DFT results

TlCs₂Cl₅ (I4mm, no. 107)
functional: HSE
calculated lowest direct band-gap energy E_dir: 3.521 eV
hole eff. mass (directional harmonic avg.): 2.423 mₑ

SrH₂CaO₂BrCl (Cm, no. 8)
functional: GGA-PBEsol
calculated lowest direct band-gap energy E_dir: 4.556 eV

MoMgSrBaO₆ (F-43m, no. 216), under an applied pressure of 20 GPa
functional: DD-r²SCANH
calculated lowest direct band-gap energy E_dir: 4.398 eV

γ-GaSe, +2.4% strain along [1-100], no Poisson relaxation
functional: HSE06+D3
calculated lowest direct band-gap energy E_dir: 1.625 eV
measured: unstrained GaSe (R3m): band gap = 2.1 eV (Photoluminescence)

RbCsBr₂ (P4/mmm, no. 123), at the lattice parameters of CsRbCl₂
functional: DD-r²SCANH
calculated lowest direct band-gap energy E_dir: 7.513 eV

BeCdSSe (Pmn2₁, no. 31)
functional: PBEsol+D3(BJ)
calculated lowest direct band-gap energy E_dir: 1.840 eV

BiVO₅ (C2/c, no. 15)
functional: HSE
calculated lowest direct band-gap energy E_dir: 2.305 eV

h-MgO, under an applied pressure of 4 GPa
functional: r²SCAN0
calculated lowest direct band-gap energy E_dir: 6.352 eV
measured: MgO (Fm-3m) at ambient pressure: band gap = 7.8 eV (direct)

Cd₂Cs₂SPo₂ (C2/m, no. 12), under uniaxial strain of +2% in the [001] direction
functional: HSE
calculated lowest direct band-gap energy E_dir: 1.719 eV
strain energy per atom: 0.648 meV/atom
uniaxial normal stress (compression negative): 0.274 GPa

In3Al2GaSb6 (P31m), +1.5% biaxial strain in the (0001) plane
functional: PBE0-1/3
calculated lowest direct band-gap energy E_dir: 1.781 eV
strain energy per atom: 5.136 meV/atom
half-trace of the in-plane stress tensor (compression negative): 1.700 GPa

Ga₃InP₃As (R3m, no. 160)
functional: HSE12s
calculated lowest direct band-gap energy E_dir: 1.173 eV

HfSH₂ (Pmn2₁, no. 31), at the lattice parameters of HfSeH₂
functional: evGW@r²SCAN
calculated lowest direct band-gap energy E_dir: 1.224 eV